First-principles data

dihafnium silicide (Hf₂Si) (I4/mcm, tetragonal), +1.5% [100] uniaxial strain by DFT-PBEsol -> average volume per atom 18.3 A^3/atom
Hf2ScN (P63/mmc) by PET-MAD-S 1.6 (machine-learned potential) -> average volume per atom 17.8 A^3/atom
CrPt₁₂Zn₃ (P4/mmm, tetragonal), (001) biaxial strain, ε = -0.5% by PET-OMat-S (machine-learned potential) -> average volume per atom 14.9 A^3/atom
Sc₂In₂SeS₅ (Cm, monoclinic) by r2SCAN+D3(BJ) -> average volume per atom 23.9 A^3/atom
TaGe (P2₁3, cubic) by DFT-PBEsol -> average volume per atom 16.5 A^3/atom
anti-rutile dititanium nitride, -4.5% [001] uniaxial strain by GFN1-xTB (tight binding) -> average volume per atom 12.2 A^3/atom [expt.: unstrained Ti2N (P42/mnm): volume 12.37 Å³/atom (diffraction)]
Ag₂HfSO₆ (Fm3̄m, cubic) by r2SCANh -> average volume per atom 10.3 A^3/atom
cubic perovskite caesium cadmium fluoride (Pm3̄m, cubic) by DFT-r2SCAN -> average volume per atom 18.1 A^3/atom
scheelite-type yttrium vanadate, -4.5% [001] uniaxial strain by DFT-PBEsol -> average volume per atom 11.4 A^3/atom [expt.: unstrained YVO4 (I41/amd): volume 13.28 Å³/atom (diffraction)]
FeBi₂PbO₆ (R3, rhombohedral), R3 chemical order, 100% hetero-pairs by DFT-r2SCAN -> average volume per atom 14.5 A^3/atom
Pb₃SnSeTe₂S (Pmm2, orthorhombic), (001) biaxial strain, ε = +1.6% by DFT-HSE06 -> average volume per atom 31.5 A^3/atom
Sc5Ag4Zn (P4/mmm) by optB86b-vdW -> average volume per atom 19.4 A^3/atom